Computed values

CuRu3 (space group #221), (111) face, 8.6 Å slab by vdW-DF-cx (remark: doubtful: it includes the strain energy of another functional's geometry) → γ_surf 2.48 J m-2
Ag2CdNI (space group P4/mmm) by DFT (PBEsol) → DOS near EF (about ±0.4 eV) 0.127 states/eV per atom, ω_max(Γ) of the simulation cell 485.6 1/cm
Mg2Cd2STe3 (space group #25), V_S× defect, supercell size: 32 atoms by r2SCAN meta-GGA → average outward displacement of the defect's nearest neighbors -0.217 Å, maximum change in position of a host atom 0.762 Å
tungstenite (WS2) (space group #194), 2D sheet, layer count 2 by r2SCAN+rVV10 → conduction band minimum below the vacuum level 3.99 eV; vs measured: WS2 (R3m): electron affinity 3.62 eV (film, 1 layer, inverse photoemission with UPS)
SnTiSiO6 (space group #1) by rigid-ion Morse (force field) (remark: doubtful: it relaxed to a cell whose proportions differ from the given one's by over 8%) → bulk modulus B 11 GPa
AlGaSb2 (space group #8) by PBE+D3(BJ) → E_form -0.08 eV/atom
hexagonal GaP, (11-20) face, 7.7 Å slab by DFT (PBEsol) → mean NN distance 2.317 Å, separation of the film's two opposite outermost atomic planes 6.121 Å, shortest interatomic contact 2.295 Å
GeBi2Se2Te2 (space group #166), (10-11) face, 3.6 Å slab by DFT (PBEsol) → conduction band minimum below the vacuum level 4.19 eV
Y2Se2HI (space group #25), As_Se defect (10-fold site), sublattice concentration 1/8 by DFT (PBEsol) → length of lattice vector a 3.788 Å, lattice parameter b 3.896 Å, unit-cell edge length c 9.331 Å, ⟨dNN⟩ (dopant site, 10-fold coordination) 2.945 Å, relative change in mean atomic volume -1.349 %
Ni2B (space group #140), P_B defect, sublattice concentration 1/8 by WC (remark: doubtful: it includes the strain energy of another functional's geometry) → energy of substitution 0.05 eV
AgCuO (space group #95), (100) face, 8.8 Å slab by DFT (PBEsol) → mean NN distance 1.902 Å, separation of the film's two opposite outermost atomic planes 8.044 Å, shortest interatomic contact 1.737 Å
ThCoSi3 (space group #107) by optB86b-vdW → DOS near EF (about ±0.2 eV) 0.344 states/eV per atom
LaNi2Si (space group R-3m), neutral Si vacancy, 32-atom cell by r2SCAN meta-GGA → DOS near EF (about ±0.4 eV) 0.698 states/eV per atom
HfZrSe4 (space group I-4m2) by DFT (PBE) → theoretical HOMO-LUMO gap 0.000 eV
Ga2Al3As3Sb2 (space group #1), Al_Ga× defect (next to 4 As), 30-atom supercell, elemental reference states by DFT (PBE) → formation enthalpy -0.28 eV
AlIn2GaAs3P (space group #8) by DFT (PBEsol) → volume 24.7 Å3/atom
PtCuS2 (space group #123) by DFT (PBEsol) (remark: doubtful) → DOS near EF (about ±0.4 eV) 0.528 states/eV per atom
Ga2Al2GeO8 (space group #12), Cu_i× defect, 26-atom supercell, elemental reference states by PBEsol+D3 (remark: doubtful: it includes the strain energy of another functional's geometry) → formation enthalpy 2.58 eV
CsCdBr3 (space group P63/mmc) by DFT (PBE) → theoretical smallest direct gap 2.937 eV; vs measured: optical gap 4.1 eV (experimental value quoted from earlier work)
WMoSeTe3 (space group Pm), sheet, 2 layers by r2SCAN+rVV10 (remark: doubtful) → ionization energy 5.19 eV
CdZn2SSe2 (space group #8), (010) face, 4.1 Å slab by DFT (PBE) → ionization energy 5.89 eV
YCI (space group #12) by PBE+D3(BJ) → E_form -1.10 eV/atom
AuSn2 (space group Fm-3m), neutral Au vacancy, 24-atom cell by DFT (PBEsol) → average outward displacement of the defect's nearest neighbors -0.152 Å, maximum change in position of a host atom 0.152 Å
Sc2OSeTe (space group #160) by DFT (PBEsol) → volume 19.0 Å3/atom
HfSiC2 (space group #160), V_C× defect (next to 3 Hf and 1 Si), supercell size: 28 atoms by DFT (PBE) → average outward displacement of the defect's nearest neighbors -0.017 Å, maximum change in position of a host atom 0.218 Å
Li2CdZnP2 (space group R3m), neutral P vacancy (next to 3 Cd, 4 Li and 1 Zn), 24-atom cell by DFT-LDA → theoretical widest gap in the density of states around EF 0.342 eV, theoretical HOMO-LUMO gap 0.000 eV
Na4H3F (space group #123), (110) face, 9.5 Å slab by PBEsol+D3(BJ) → ionization energy 4.25 eV
tetragonal CaWO4, H_i× defect, 24-atom supercell, elemental reference states by DFT (PBE) → formation enthalpy 1.97 eV
HfWC (space group #156) by DFT-LDA (remark: doubtful: it includes the strain energy of another functional's geometry) → E_form -0.44 eV/atom
Pb3Cd2S3Te2 (space group #160), (11-20) face, 6.3 Å slab by DFT (PBEsol) → γ_surf 0.44 J m-2
KO4Cl (space group Pnma), (001) surface, 11.2 Å film by DFT (PBE) → ionization energy 7.37 eV
ScInN2 (space group #12), Sc_In× defect, supercell size: 32 atoms by DFT-LDA → theoretical widest gap in the density of states around EF 1.365 eV, theoretical HOMO-LUMO gap 1.365 eV